Simulation summary

Ba4GeP (P4/mmm) by r2SCAN meta-GGA → volume 40.4 Å³ per atom
AlVO4 (Fd-3m) by DFT (PBEsol) → volume 11.0 Å³ per atom
Os8AlGa (P4/m), 1 + 1 superlattice by DFT (PBEsol) → volume 13.9 Å³ per atom
MoWN2 (P-6m2), 4 + 4 superlattice by SevenNet-l3i5 (machine-learned potential) → volume 10.4 Å³ per atom
Cs2BiSbS4 (R3m), 1 + 1 superlattice by PET-OMAD-S (machine-learned potential) → volume 28.9 Å³ per atom
HfZrCu2Sn4 (P4mm) by PET-OMat-S (machine-learned potential) → volume 20.2 Å³ per atom
rock-salt VC by r2SCAN meta-GGA → volume 8.9 Å³ per atom; vs measured: volume = 9.14 Å³/atom (diffraction)
Hf2HgN (P63/mmc) by OFR2 → volume 16.2 Å³ per atom
SrLaCo (Cmcm) by BEEF-vdW → volume 32.8 Å³ per atom
InCu (P63/mmc) by PET-OMAD-S (machine-learned potential) → volume 18.3 Å³ per atom
NbAlCo4 (F-43m), 1 + 1 superlattice by PET-OMat-S (machine-learned potential) → volume 12.2 Å³ per atom
Mo3W3Si2 (R32), 1 + 1 superlattice by PET-OMat-S (machine-learned potential) → volume 15.0 Å³ per atom
CuAlTe2 (I-42d) by PET-MAD-S 1.6 (machine-learned potential) → volume 27.4 Å³ per atom
Mn2CoIn (F-43m) by DFT (PBEsol) (remark: not the ground state) → volume 13.9 Å³ per atom
Pd4Si (Cmmm) by PET-OMat-S (machine-learned potential) → volume 15.5 Å³ per atom
AgCu2 (Cmcm) by DFT (PBEsol) → volume 13.2 Å³ per atom
Ti6SnPb (Pm-3), 1 + 1 superlattice by DFT (PBEsol) → volume 17.6 Å³ per atom
FeCo2Ni2 (P4/n), 2 + 2 superlattice by MACE-MPA-0 (machine-learned potential) → volume 11.2 Å³ per atom
MoAsP (Pca21), 2 + 2 superlattice by DFT (PBEsol) → volume 15.5 Å³ per atom
TaMoC2 (P-6m2), 4 + 4 superlattice by r2SCAN meta-GGA → volume 10.9 Å³ per atom
LaAuO2 (P2/c) by r2SCAN meta-GGA → volume 18.2 Å³ per atom
Ba2Mg2BiSbH2 (P4mm), 1 + 1 superlattice by SOGGA → volume 24.4 Å³ per atom
alpha-SnO (P4/nmm) by rev-vdW-DF2 → volume 17.9 Å³ per atom; vs measured: volume = 17.46 Å³/atom (diffraction)
K6OSe2 (P-3m1) by r2SCAN meta-GGA → volume 28.6 Å³ per atom